Computed values

Formula  Space group  System  observed  Method  Remark  Result
PN2F5  P1  -  -  vdW-DF2  -  minimum optical phonon frequency ω_min at the Γ point (imaginary modes negative) 47.55 cm⁻¹
SnPtS4  Imma  -  -  r²SCAN  -  mh* (harmonic average over directions) 0.688 m_e
BeZnCdTe3  Cc  -  -  PBEsol  -  volume 27.5 A^3/atom
scheelite-type calcium wolframate  -  -  volume = 13.04 Å³/atom (298 K, diffraction)  PBEsol  -  volume 12.8 A^3/atom
InGa4N3As2  R3m  -  -  PBEsol  without LO-TO splitting  highest optical phonon frequency at Γ 610 cm⁻¹
PbHg2TeSSe  P21  -  -  PBEsol  without LO-TO splitting  highest optical phonon frequency at Γ 268 cm⁻¹
Ti5HfCN5  P3m1  -  -  r²SCAN  -  calculated density 6.942 g/cm^3; nearest-neighbor distance averaged over all atoms 2.139 Å; a 3.045 Å; lattice constant c 14.89 Å; average nearest-neighbor distance at the 6-coordinate Hf site 2.208 Å
Na3Bi2SbTe6  C2/m  -  -  r²SCAN  -  calculated density 5.832 g/cm^3; nearest-neighbor distance averaged over all atoms 3.142 Å; a 7.719 Å; lattice constant b 13.37 Å; lattice constant c 8.008 Å; β angle of the conventional unit cell 108.7 deg
Hf2Ti3NbN6  P-3m1  -  -  PET-MAD-S 1.6 (machine-learned potential)  without LO-TO splitting  highest optical phonon frequency at Γ 561 cm⁻¹
MoNiCu  I4mm  -  -  PBEsol  without LO-TO splitting  highest optical phonon frequency at Γ 257 cm⁻¹
cubic potassium metatantalate  -  -2% uniaxial strain along [111]  unstrained KTaO3 (Pm-3m): volume = 12.69 Å³/atom (298 K, diffraction)  r²SCAN  -  volume 12.6 A^3/atom
spinel CdIn2O4  Fd-3m  +1.2% biaxial strain in the (111) plane  -  PBEsol  -  E_strain 2.824 meV per atom; average in-plane normal stress (+ tensile, − compressive) 2.692 GPa
BaCd2S3  Immm  -  -  N12  -  enthalpy of formation -0.87 eV per atom
Rb2Cu2HfS4  C222  +1.5% uniaxial strain along [001]  -  HSE06  without LO-TO splitting  highest optical phonon frequency at Γ 389 cm⁻¹
BaSr2Tl4O9  R32  -  -  r²SCAN  -  me* 0.31 m_e
NaLaLi2Cl6  R3  -  -  r²SCAN  -  calculated density 2.692 g/cm^3; nearest-neighbor distance averaged over all atoms 2.557 Å; a 6.774 Å; lattice constant c 18.09 Å; average nearest-neighbor distance around Li (CN = 6) 2.614 Å
Mo4Al3Pt  Fmm2  -  -  r²SCAN  -  volume 15.2 A^3/atom
Fr2AgGaF6  Fm-3m  +1.5% biaxial strain in the (111) plane  -  optB86b-vdW  -  calculated lowest direct bandgap 2.574 eV
CaAgYZn  P4mm  -  -  PBEsol  -  volume 23.1 A^3/atom
ZrTiAgIn  P4mm  on the lattice of ZrTiCuIn  -  rSCAN  -  DOS near EF (about ±0.2 eV) 0.718 states/eV per atom
arsenopyrite-type RuSbTe  -  -  -  r²SCAN  without LO-TO splitting  highest optical phonon frequency at Γ 255 cm⁻¹
Fe2PtPd  Cmmm  -  -  PBEsol  -  minimum optical phonon frequency ω_min at the Γ point (imaginary modes negative) 83.71 cm⁻¹
ZrTi2VN4  R3m  -  -  SOGGA  -  DOS near EF (about ±0.2 eV) 0.501 states/eV per atom
VPbO2  R-3m  +1% uniaxial strain along [1-100]  -  PBEsol+DMFT  -  max. long-lived d moment (PM state) 1.948 μ_B; max. d-shell μ_inst 2.163 μ_B